Calculated properties

formula & symmetry & case & theory & result & measured \\
\hline
hexagonal Be$_2$La & P6/mmm & - & r²SCAN+rVV10 & max. atomic moment 0.32 Bohr magnetons; magnetic polarization J 0.26 T; modulus of the electron spin polarization P(E$_F$) 21 % & - \\
Ni3ZnC & Pm-3m & - & DFT (r2SCAN) & net magnetization 0.0 μ_B/atom & - \\
antifluorite potassium telluride & - & - & r²SCAN+rVV10 & four-phonon contribution to the total scattering rate of heat-carrying phonons at room temperature (BTE, r2SCAN) 13 %; maximum directional lattice thermal conductivity at room temperature from the Boltzmann transport equation with r2SCAN 2.88 W/m·K & - \\
Li2ZnCl4 & I-42m & - & DFT (r2SCAN) & calculated minimum vertical gap between the valence and conduction bands 5.58 eV & - \\
CrB-type strontium monogermanide & - & - & DFT-PBEsol & formation energy from the elements -0.7 eV per atom & - \\
monoclinic Cu$_2$K$_2$S$_4$Th & C2/m & temperature: 300 & Boltzmann equation in PET-MAD, on a structure that the potential relaxed and DFT didn't & coherence (tunnelling) conductivity normalised to total κ$_L$ at room temperature (BTE, MLIP force constants) 9 %; τ$_{4ph}$⁻¹/τ$_{tot}$⁻¹ for heat-carrying phonons at room temperature (machine-learned potential, Boltzmann equation) 16 %; mean free path above which phonons carry half of the heat at room temperature (Boltzmann transport, machine-learned potential) 15.6 nm & - \\
trigonal Al (aluminum) & P$\bar{3}$m1 & - & DFT (r2SCAN) & volume 16 Å^3/atom & Al (Fm-3m): volume 16.60 Å³/atom (diffraction) \\
BaLaInTe3 & Imm2 & - & a calculation of effective masses (r²SCAN on HSE06's structure, without spin-orbit coupling) & electron effective mass in the lightest direction 0.41 m0; largest principal value of the conduction-band effective mass tensor 2.18 m0; conduction-band density of states effective mass 1.54 m0; CB to CB+1 separation ΔE at the CBM k-point 0.89 eV; minimum energy separation to the next conduction band for states near the CBM 0.40 eV; direction-averaged hole mass 0.39 m0 & - \\